Calculated properties

formula & space group & system & theory & remark & result & observed \\
\hline
Ruddlesden-Popper barium orthostannate & I4/mmm, no. 139 & +1% strain applied along the [110] axis & DFT (PBEsol) & without LO-TO splitting & maximum zone-center phonon frequency (no LO-TO splitting) 589 cm^-1 & - \\
RuPt$_2$Ag & P4/mmm, no. 123 & - & HSE06 hybrid DFT & doubtful: it includes the strain energy of another functional's geometry & E$_{form}$ 0.02 eV per atom & - \\
Zn$_2$SnSe$_4$ & I$\bar{4}$, no. 82 & - & HSE06 hybrid DFT & - & calculated band gap 1.75 eV & - \\
Sn3Ge3C2 & R3m & - & r2SCAN meta-GGA & - & calculated band gap 0.00 eV & - \\
Fe$_2$Pd$_7$ & Fmmm, no. 69 & - & r2SCAN meta-GGA & - & calculated band gap 0.00 eV & - \\
ordered Ga$_{0.25}$Al$_{0.75}$N & R$\bar{3}$m, no. 166 & - & HSE06 hybrid DFT & - & calculated direct gap E$_g$,dir 5.354 eV & Ga0.25Al0.75N (alloy, wurtzite, P63mc): band gap = 5.25 eV (film, 300 K, deep-UV photoluminescence) \\
MgHg4STe4 & I-4m2 & -0.75% biaxial strain in the (001) plane & DFT (PBEsol) & - & strain energy E$_s$ 0.448 meV atom⁻¹; mean biaxial stress (tension positive) -0.298 GPa & - \\
ScAgIn & Amm2, no. 38 & - & PET-OMat-S (machine-learned potential) & - & atomic volume 21.3 Å^3/atom & - \\
MoCaSe4 & I41/a & - & PET-OMAD-S (machine-learned potential) & - & B$_0$ 38 GPa & - \\
Nb$_3$Co$_2$Ga$_3$ & P$\bar{6}$2m, no. 189 & - & HSE06 hybrid DFT & - & calculated band gap 0.00 eV & - \\
LaPt4Pd & F-43m & - & DFT-LDA & - & density of electronic states g(E) within roughly 0.2 eV on either side of the Fermi level 0.542 states/eV per atom & - \\
SiSbSe$_3$ & R$\bar{3}$, no. 148 & - & SevenNet-0+D3(BJ) (machine-learned potential) & - & B$_0$ 25 GPa & - \\
Zr$_2$NiPb & P2$_1$/m, no. 11 & - & r2SCAN meta-GGA & - & atomic volume 20.7 Å^3/atom & - \\
ordered Sn$_{1.5}$Si$_{1.5}$N$_4$ & R$\bar{3}$m, no. 166 & - & MACE-MPA-0 (machine-learned potential) & - & B$_0$ 196 GPa & - \\
HfZrGe$_2$O$_8$ & Cm, no. 8 & - & vdW-DF3-opt1 & - & calculated direct gap E$_g$,dir 3.833 eV & - \\
Sn$_2$PbSi & C2, no. 5 & - & r2SCAN meta-GGA & - & E$_{form}$ 0.17 eV per atom & - \\
VSeBr & P21/m & - & optB88-vdW & - & highest spin moment of any atom 1.935 μB & - \\
Hf$_2$Ti$_2$CN$_3$ & P$\bar{3}$m1, no. 164 & - & DFT (PBEsol) & - & E$_{form}$ -1.50 eV per atom & - \\
La$_2$IrAg & R3m, no. 160 & lattice fixed to that of La$_2$NiAg & r2SCAN meta-GGA & - & mean nearest-neighbour (NN) spacing 2.947 Å; mean Ir-site bond distance (CN = 6) 2.863 Å & - \\
Mg$_4$AgAl & I422, no. 97 & - & DFT (PBEsol) & - & density of electronic states g(E) within roughly 0.2 eV on either side of the Fermi level 0.428 states/eV per atom; Drude plasma energy ħω_p averaged over directions 6.464 eV; basal-plane Drude plasma energy ħω_p 6.564 eV; Drude ħω_p (c-axis component) 6.259 eV; orientation-averaged ρλ product 10.91 10⁻¹⁶ Ω m²; resistivity–mean free path product in the basal plane 10.48 10⁻¹⁶ Ω m² & - \\
YScIn$_2$N$_4$ & P$\bar{4}$2m, no. 111 & - & HSE06 hybrid DFT & doubtful: it includes the strain energy of another functional's geometry & ΔH$_{mix}$ relative to YSc$_3$N$_4$ (P$\bar{4}$3m) and YIn$_3$N$_4$ (P$\bar{4}$3m) -2.444 meV atom⁻¹ & - \\
BaZrPb2O6 & P4mm & - & SevenNet-l3i5 (machine-learned potential) & doubtful: it relaxed to a cell whose proportions differ from the given one's by over 8% & wavenumber of the lowest-lying optical phonon at the Brillouin zone centre (negative if imaginary) -77.14 cm^-1 & - \\
In$_2$Ga$_2$As$_3$Sb & P3m1, no. 156 & +1.6% strain applied along the [1$\bar{1}$00] axis & DFT-LDA & - & wavenumber of the lowest-lying optical phonon at the Brillouin zone centre (negative if imaginary) 29.44 cm^-1 & - \\
Ba$_4$Cd & I4/m, no. 87 & - & PET-OMat-S (machine-learned potential) & - & wavenumber of the lowest-lying optical phonon at the Brillouin zone centre (negative if imaginary) 42.59 cm^-1 & - \\
MgB2GeO6 & R-3 & - & DFT (PBEsol) & - & atomic volume 8.7 Å^3/atom & - \\
Ag$_2$TeF$_6$ & R$\bar{3}$, no. 148 & - & rVV10 & - & CBM effective mass 1.61 m0 & - \\
atokite (Pd$_3$Sn) & - & +3.6% isotropic strain within the (001) plane & AM05 & - & strain energy E$_s$ 23.06 meV atom⁻¹; mean biaxial stress (tension positive) 6.411 GPa & - \\
HfZrO & P3m1, no. 156 & - & HSE06 hybrid DFT & - & density of electronic states g(E) within roughly 0.2 eV on either side of the Fermi level 0.209 states/eV per atom; average electron speed at the Fermi level 7.193 10⁵ m/s & - \\
ordered AlAs$_{0.2}$Sb$_{0.8}$ & R3m, no. 160 & +1% strain applied along the [1$\bar{1}$00] axis & PET-OMat-S (machine-learned potential) & - & strain energy E$_s$ 0.699 meV atom⁻¹; uniaxial normal stress (compression negative) 0.768 GPa & - \\
MoCo$_2$ & Cmcm, no. 63 & under 10 GPa pressure & DFT-LDA & - & density of electronic states g(E) within roughly 0.2 eV on either side of the Fermi level 1.091 states/eV per atom & - \\
wurtzite beryllium telluride & - & +1.5% (11$\bar{2}$0) biaxial strain, out-of-plane dimension fixed & HSE06 hybrid DFT & - & calculated band gap 2.87 eV & unstrained BeTe (F-43m): band gap = 2.8 eV \\
cubic Cs$_2$NaAlF$_6$ & - & -1% isotropic strain within the (001) plane & r2SCAN meta-GGA & - & atomic volume 15.8 Å^3/atom & unstrained Cs2NaAlF6 (R-3m): volume = 16.46 Å³/atom (diffraction) \\